[r2SCAN] Ag12Au17 (I-43m), (100) facet: surface energy = 0.80 J/m²
[r2SCAN] Y2CoTi2N5 (P-1): calculated bandgap energy = 0.00 eV
[r2SCAN] ScRhP (Pnma): ρ_calc = 6.56 g/cc, decomposition energy (negative if stable) = -70 meV/atom, cohesion energy = 5.68 eV per atom, electronic DOS g(EF) = 0.64 per eV per atom
[linear response in r2SCAN] ScRh3 (Pm-3m): electron-phonon coupling constant λ (r2SCAN) = 0.44
[r2SCAN] Zr2TiO6 (P2_1/c): calculated min. direct gap = 3.01 eV
[r2SCAN] Ni2Mn3O8 (P4_32_12): total magnetic moment per atom = 0.00 μB per atom
[r2SCAN] Sc10Ti13N27 (C2/m): volume per atom = 11.0 A^3/atom
[r2SCAN+rVV10] Ni2GeTe5 (P6_3/mmc): volume per atom = 23.8 A^3/atom
[r2SCAN+U] LiCoO2 (Fd-3m): E_f = -1.70 eV per atom [measured: LiCoO2 (R-3m): formation enthalpy -679.6 kJ/mol (powder, 300 K)]
[r2SCAN+U] LaCuO3 (C2/m): ρ_calc = 5.92 g/cc, decomposition energy (negative if stable) = -8 meV/atom
[r2SCAN] Cu2Zn2O3 (P4_2/nmc): ρ_calc = 5.49 g/cc, decomposition energy (negative if stable) = 120 meV/atom, cohesion energy = 3.79 eV per atom
[r2SCAN+rVV10] Li2TlBi (P6_3/mmc): volume per atom = 22.6 A^3/atom
[r2SCAN+rVV10] nitronium nitrate (N2O5): volume per atom = 11.3 A^3/atom [measured: volume 11.89 Å³/atom (diffraction)]
[r2SCAN] KSr5Ru3Ta2O18 (R3): ρ_calc = 6.42 g/cc, cohesion energy = 5.79 eV per atom
[r2SCAN+U] Ti2Ge2O5 (P222_1): total magnetic moment per atom = 0.00 μB per atom
[r2SCAN] Sr4CaSi2 (C2/m): ρ_calc = 2.99 g/cc, decomposition energy (negative if stable) = 22 meV/atom, cohesion energy = 3.07 eV per atom, electronic DOS g(EF) = 0.12 per eV per atom